Simulation summary

| formula | space group | case | measured | theory | result |
|---|---|---|---|---|---|
| PbHgSnTe₃ | #160 | - | - | r2SCAN+rVV10 | lowest optical phonon frequency 25 1/cm; max. Gamma-point phonon frequency (incl. LO/TO splitting) 160 1/cm |
| MoIrGe | #62 | - | - | r2SCAN | V/N 15.1 A^3/atom |
| CsSbO2 | P21/m | - | - | HSE06+D3 | calculated band-gap energy 3.73 eV |
| YFeC | #131 | - | - | r2SCAN | D_calc 5.44 g/cm^3; formation energy ΔE_cp relative to the most competing phases 25 meV/atom; energy of cohesion 5.75 eV/atom; density of states at the Fermi energy 0.42 per eV per atom |
| SrVO₂(PO₄) | #5 | - | - | r2SCAN | calculated band-gap energy 3.01 eV |
| Zn₂H₃(BF₄) | #8 | - | - | HSE06+D3 | calculated band-gap energy 5.88 eV |
| K₂SnAs₂O₆ | #166 | - | - | HSE06 | formation enthalpy -1.57 eV/atom |
| SrZn2 | Imma | wavelength: 555, thickness: 10 | - | PBEsol | minimum principal-axis plasma energy ħω_p,min 3.52 eV; ratio of the second-largest to the largest principal plasma energy 0.92; reflectance at 555 nm 66 %; plasmonic FOM (−Re ε/Im ε) at 555 nm 0.68; L* colour parameter 85; a* value 0.00 |
| CaTaO₂N (calcium tantalum oxynitride) | #26 | - | - | r2SCAN | D_calc 7.23 g/cm^3; formation energy ΔE_cp relative to the most competing phases 1 meV/atom; energy of cohesion 6.77 eV/atom |
| BaAg₂GeS₄ | #23 | - | - | r2SCAN+rVV10 | lowest optical phonon frequency ω_opt(Γ) 43 1/cm; max. Gamma-point phonon frequency (incl. LO/TO splitting) 410 1/cm; mean polar phonon frequency 103 1/cm |
| Bi₂TeS₂ | #160 | - | - | r2SCAN | formation energy ΔE_cp relative to the most competing phases 19 meV/atom |
| BiNbO₄ (bismuth niobate) | #9 | - | BiNbO4 (phase not stated): band gap = 2.6 eV | HSE06 | calculated band-gap energy 4.22 eV |
| tetragonal chromium monoboride | - | - | CrB (Cmcm): volume = 8.50 Å³/atom (diffraction) | r2SCAN | V/N 8.2 A^3/atom |
| Rb₂CS₃ | #42 | - | - | r2SCAN+rVV10 | net spin moment 0.00 μB/atom |
| TlBiMo₂O₈ | #49 | - | - | r2SCAN | net spin moment 0.00 μB/atom |
| Rb₂AgRhI₆ | #164 | - | - | PBEsol | net spin moment 0.00 μB/atom |